We ran DFT-PBE on lanthanum(III) oxide (La2O3) (#164) and found that its theoretical energy gap is 3.89 eV. Experiment gives it a band gap of 5.4 eV. We ran DFT (r2SCAN) on Ti5SiC6 (#157) (on the lattice of Sn5SiC6) and found that its theoretical energy gap is 1.27 eV. When InAlN2 (#156) is calculated with PBE0, the theoretical energy gap is 2.77 eV. Experiment gives Al0.5In0.5N (alloy, wurtzite, P63mc) an optical gap of 2.56 eV (film, sputtered on sapphire, degenerate n-type 10^20-10^21 cm-3, Burstein-Moss shifted). We ran WC on WMoO6 (P21) and found that its theoretical energy gap is 1.06 eV. When LiNaO (#129) (-0.8% biaxial strain in the (001) plane) is calculated with GW (G0W0 from LDA), the theoretical energy gap is 6.04 eV. When Rb3TiF7 (P4/mbm) (-1.5% uniaxial strain along [100]) is calculated with hybrid DFT (HSE06), the theoretical energy gap is 4.96 eV. We ran HSE06@PBE on matlockite PbFCl (at 4 GPa) and found that its theoretical energy gap is 4.41 eV. In experiments on PbFCl (P4/nmm) at ambient pressure, the band gap is 5.2 eV (single crystal, reflection spectroscopy). When cubic niobium(IV) carbide (-1.6% biaxial strain in the (001) plane) is calculated with DFT (LDA), the theoretical energy gap is 0.00 eV. Measurements on unstrained NbC (NaCl type, Fm-3m) find a band gap of 0 eV (a metal, no gap). We ran DFT-PBEsol on ZrMoCS (#187) (+1% biaxial strain in the (0001) plane, other dimensions held) and found that its theoretical energy gap is 0.00 eV. We ran SCAN on anatase-type zirconium oxide (#141) and found that its theoretical energy gap is 4.49 eV. In the lab, ZrO2 (phase not stated) shows a band gap of 5.8 eV. When Sn3HfO8 (R-3) is calculated with HSE06@PBE, the theoretical energy gap is 3.32 eV. We ran DFT (LDA) on GeSi5 (#156) (+2% uniaxial strain along [0001]) and found that its theoretical energy gap is 0.40 eV.